Calculated properties

Measurements on TaB (Cmcm) find a volume of 11.21 Å³/atom (diffraction). r²SCAN gives TaB (space group Cmcm) a volume per atom of 11.2 Å^3/atom. Measurements on SrF2 (Fm-3m) find a volume of 15.54 Å³/atom (diffraction). r2SCAN+rVV10 gives cubic SrF2 (space group Fm-3m) a volume per atom of 16.0 Å^3/atom. PBEsol predicts that LiCu<sub>3</sub> (space group Pm-3m) has a density of states within about 0.4 eV of the Fermi energy of 0.286 states/eV per atom, a Voigt–Reuss–Hill shear modulus of 43.81 GPa, a Hill-averaged Young's modulus of 115.9 GPa, a Γ-point frequency of the computational cell's topmost phonon branch of 436.0 1/cm, a mixing enthalpy (reference states: Li and Cu, both in space group Fm-3m) of -9.211 meV/atom and a Hill-averaged Poisson ratio of 0.323. LDA predicts that Sc<sub>3</sub>PbS<sub>4</sub> (space group Pm-3m) has a volume per atom of 18.8 Å^3/atom. PBEsol gives ZrIrSi<sub>3</sub> (space group I4mm) a volume per atom of 15.9 Å^3/atom. PET-MAD-S 1.6 (machine-learned potential) gives GaAl<sub>2</sub>P<sub>2</sub>As (space group P3m1) (+3% equibiaxial strain in (0001)) an energy difference ΔE with respect to the unstrained lattice of 19.30 meV/atom and an average in-plane normal stress (+ tensile, − compressive) of 4.655 GPa. WC gives Zr2Ni (space group I4/mcm) a density of states within about 0.2 eV of the Fermi energy of 1.017 states/eV per atom. PBEsol gives GeSiC<sub>2</sub> (space group R3m) (+3% equibiaxial strain in (0001), other strain components zero) a calculated band gap of 0.57 eV. PBEsol gives B<sub>3</sub>N<sub>2</sub>As (space group I-4m2) a wavenumber of the lowest-lying optical phonon at the Brillouin zone centre (negative if imaginary) of 255.6 1/cm, an average lattice thermal conductivity at 300 K of 118.0 W/(m K), a basal-plane (⊥ c) lattice thermal conductivity at T = 300 K of 145.6 W/(m K) and an average lattice thermal conductivity of the isotopically pure crystal at 300 K of 122.3 W/(m K). r²SCAN predicts that L12 Au<sub>3</sub>Pd has a volume per atom of 16.8 Å^3/atom. GW (G0W0 from PBE) predicts that Be<sub>2</sub>SeS (space group P-4m2) has a calculated band gap of 3.69 eV. In the lab, unstrained AlN (adamantine, P63mc) shows a band gap of 6.2 eV (300 K). PBEsol+D3(BJ) gives AlN (+1% equibiaxial strain in (0001)) a calculated smallest direct gap of 3.965 eV.